orthorhombic ZrSnTe3 [No. 70] by r²SCAN → bulk modulus 25 GPa
orthorhombic Li5MgPd3GeSb2 [No. 44] by r²SCAN+rVV10 → bulk modulus 80 GPa
tetragonal Rb2Sn2O3 [No. 134] by r²SCAN → bulk modulus 29 GPa
monoclinic HgH2PO4 [No. 14] by r²SCAN+rVV10 → bulk modulus 28 GPa
La2AgAuO6 [C2/m] by r²SCAN → bulk modulus 115 GPa
hexagonal ScZr2N3 [No. 186] by r²SCAN → bulk modulus 242 GPa
MgZr4N6 [C2/c] by r²SCAN → bulk modulus 185 GPa
KBa3Ti2Nb2O12 [P-4m2] by r²SCAN → bulk modulus 175 GPa
tetragonal YRe2Si2 [No. 139] by r²SCAN → bulk modulus 175 GPa
trigonal LiTi8C7O2 [No. 164] by r²SCAN → bulk modulus 216 GPa
spinel CaCr2O4 by r²SCAN+U → bulk modulus 171 GPa [measured: CaCr2O4 (Pnma): bulk modulus = 183 GPa (295 K, synchrotron X-ray diffraction to 16.2 GPa)]
trigonal CuGaSiP2S [No. 144] by r²SCAN+rVV10 → bulk modulus 96 GPa
hausmannite (Mn3O4) by r²SCAN+U → bulk modulus 142 GPa [measured: bulk modulus = 137.4 GPa]
cubic RbAu [No. 225] by r²SCAN+rVV10 → bulk modulus 13 GPa
trigonal Sr2EuMgSi2O8 [No. 147] by r²SCAN → bulk modulus 108 GPa
trigonal Li2Zr3N4 [No. 164] by r²SCAN → bulk modulus 173 GPa
triclinic Mg4(NO3)(OH)5F2 [No. 1] by r²SCAN+rVV10 → bulk modulus 34 GPa
hexagonal DyAlB4 [No. 191] by r²SCAN → bulk modulus 184 GPa
Li2O [Fm-3m] by r²SCAN → bulk modulus 87 GPa [measured: bulk modulus = 75 GPa (antifluorite (alpha), powder XRD under pressure)]
tetragonal TiMnCo4Zn2 [No. 123] by GGA-PBEsol → bulk modulus 208 GPa
rhombohedral Pb3Sb4O9 [No. 146] by r²SCAN → bulk modulus 11 GPa
Ga2GeAs [P-4m2] by r²SCAN → bulk modulus 63 GPa
tetragonal NiMn5N5 [No. 129] by r²SCAN → bulk modulus 190 GPa
monoclinic HgMo3Se6 [No. 12] by r²SCAN+rVV10 → bulk modulus 41 GPa